BEEF-vdW predicts that LaCu [Cmcm, No. 63] has a softest optical mode frequency at q = 0 (negative if unstable) of 72.74 cm-1.
r²SCAN predicts that tetragonal manganese mononitride (uniaxial strain ∥ [110]: -3%) has a magnetic moment of 0.0 μ_B/atom.
PET-OMAD-S (machine-learned potential) gives Pt2Mo-type VNi2 [Immm] (-0.8% biaxial strain in the (001) plane) (remark: without LO-TO splitting) a maximum zone-center phonon frequency (no LO-TO splitting) of 286 cm-1.
GGA-PBEsol gives KBr2 [R-3m] a calculated lowest direct bandgap of 2.093 eV.
PET-OMAD-S+D3(BJ) (machine-learned potential) gives ZnCdSe<sub>2</sub> [P3m1, No. 156] ((4+4) SL) a mean κ<sub>lat</sub> (T = 300 K) of 2.749 W m⁻¹ K⁻¹, a phonon thermal conductivity perpendicular to the c-axis at 300 K of 3.062 W m⁻¹ K⁻¹, a lattice thermal conductivity in the c direction at 300 K of 2.123 W m⁻¹ K⁻¹ and a κ<sub>l</sub>,avg (300 K, no isotope scattering) of 2.804 W m⁻¹ K⁻¹.
HSE predicts that BaCa<sub>3</sub>Pb<sub>8</sub> [R32, No. 155] has a calculated electronic band gap of 0.0 eV.
BLYP predicts that BeCuAgGeSe4 [I-4] has a cell volume per atom of 24 A^3/atom.
HSE predicts that LaCeIr<sub>2</sub>Ga<sub>6</sub> [Amm2, No. 38] ((001) biaxial strain, ε = +1%) has a calculated electronic band gap of 0.0 eV.
r²SCAN predicts that Cd2Ge2AsP2Sb [C2] has a cell volume per atom of 25 A^3/atom.
r²SCAN predicts that RbAuSe<sub>2</sub>O<sub>8</sub> [P-1, No. 2] has a calculated electronic band gap of 2.3 eV.
r²SCAN gives ScInN<sub>2</sub> [Pmmn, No. 59] a cell volume per atom of 12 A^3/atom.
DFT-LDA predicts that KSrMgIn [F-43m, No. 216] has a calculated electronic band gap of 0.0 eV.
r²SCAN predicts that NaBaSF [P4/nmm, No. 129] (uniaxial strain ∥ [001]: +3.6%) has a static ε<sub>r</sub> of 11.
r²SCAN gives In2Si2O7 [C2/m] (-0.8% uniaxial strain along [010]) an E<sub>strained</sub> − E<sub>unstrained</sub> of 0.339 meV per atom and an axial stress under uniaxial loading (tensile positive) of -1.128 GPa.
TPSS predicts that SnCu [Cmcm] has a cell volume per atom of 18 A^3/atom. In experiments on SnCu (P63/mmc), the volume is 19.33 Å³/atom (diffraction).
HSEsol predicts that CdMg3SSeTe2 [Cm] (at p = 3 GPa) has a calculated lowest direct bandgap of 2.395 eV.
MACE-MPA-0 (machine-learned potential) predicts that Ca<sub>6</sub>HfO<sub>8</sub> [Fm-3m, No. 225] has a softest optical mode frequency at q = 0 (negative if unstable) of 120.3 cm-1.
GGA-PBEsol gives NbNi<sub>4</sub>Ga [C2/m, No. 12] ((010) biaxial strain, ε = +1%) an electronic density of states near the Fermi level (within about 0.2 eV) of 0.702 states/eV per atom, an E<sub>strained</sub> − E<sub>unstrained</sub> of 1.361 meV per atom and a mean in-plane normal stress in the tension-positive convention of 1.540 GPa.
DFT-LDA predicts that W2V2Si3Ge [Pm] (remark: doubtful: it includes the strain energy of another functional's geometry) has a ΔH<sub>f</sub> of -0.2 eV/atom.
HSE predicts that YLaRu<sub>2</sub>Sn<sub>2</sub> [P4mm, No. 99] (remark: doubtful: it includes the strain energy of another functional's geometry) has a ΔH<sub>f</sub> of -0.7 eV/atom.
r²SCAN predicts that In<sub>5</sub>N<sub>2</sub>P<sub>2</sub>As [R3m, No. 160] ((0001) biaxial strain, ε = +2.4%) has an out-of-plane strain normal to (0001) of -1.447 %.
GGA-PBEsol gives MgS<sub>2</sub> [Pa-3, No. 205] a calculated lowest direct bandgap of 2.464 eV.
optB88-vdW gives L12 Pd3Au [Pm-3m] a ΔH<sub>f</sub> of -0.1 eV/atom.
DFT-LDA predicts that In2B3As4Sb [Cm] has a cell volume per atom of 19 A^3/atom.